Simulation summary

formula  symmetry  case  theory  remark  result  experiment
KLaSn2O6  No. 123  uniaxial [001] strain of -2%  GGA-PBEsol  -  lattice constant a 4.070 Å; c-axis length 8.021 Å; density 6.391 g/cm3; mean distance to the closest neighbouring atom 2.175 Å; shortest Sn–neighbor distance in the first coordination shell 1.980 Å; first-shell Sn bond distance (max.) 2.057 Å  -
HfSiC2  No. 156  -3% isotropic strain within the (0001) plane  GGA-PBE  -  (0001) out-of-plane strain 1.480 %  -
NbNiSi4  No. 22  pressure: 4 GPa  optB88-vdW  -  calculated band gap Eg 0.00 eV  -
MnNi3  No. 123  uniaxial [001] strain of +1.6%  GGA-PBE  -  largest atomic spin magnetic moment 2.925 μB; strain energy 1.256 meV/atom; uniaxial stress (tension positive) 2.334 GPa  unstrained MnNi3 (Pm-3m): ordered moment 3.18 μB (powder, for Mn, ordered, W = 0.905, neutron diffraction)
AgLaNCl  No. 160  +1% isotropic strain within the (0001) plane  SevenNet-l3i5 (machine-learned potential)  -  strain energy 1.769 meV/atom; mean in-plane stress σ∥ (positive = tensile) 1.344 GPa  -
ordered Mg0.5Cd0.5Te  No. 115  -  HSE06@PBE  -  calculated band gap Eg 2.10 eV  -
Cr2SiO4  No. 70  uniaxial [001] strain of +1.5%  SevenNet-l3i5 (machine-learned potential)  -  strain energy 1.986 meV/atom; uniaxial stress (tension positive) 3.635 GPa  -
Ni3Cu3Sn2  No. 6  -  GGA-PBEsol  -  DOS within ~0.2 eV of EF 0.500 states/eV per atom  -
ZrHf3Si4  Pc  -  MACE-MPA-0 (machine-learned potential)  -  K0 158 GPa  -
Ge2Si  C2/m  at 8 GPa  GGA-PBE  -  lowest zone-center optical phonon frequency (negative if imaginary) 75.81 cm^-1  -
In2GaAlO6  P-6m2  -  r²SCAN  -  electron effective mass 0.26 mₑ  -
MnFe2Pt3Ni6  No. 25  -  r²SCAN  -  net spin moment 1.33 Bohr magnetons per atom  -
WSiC2  No. 156  -  SevenNet-0 (machine-learned potential)  -  c44 8.65 GPa  -
mullite-type Bi2Ga2Al2O9  -  -  MACE-MPA-0 (machine-learned potential)  -  E_f -2.22 eV atom⁻¹  -
NbWSe4  No. 65  -  GGA-PBE  -  volume 22.7 Å³/atom  -
LiMnPO4  No. 43  -  mBJ  not the ground state  largest atomic spin magnetic moment 4.657 μB  LiMnPO4 (Pnma): ordered moment 4.29 μB (for Mn)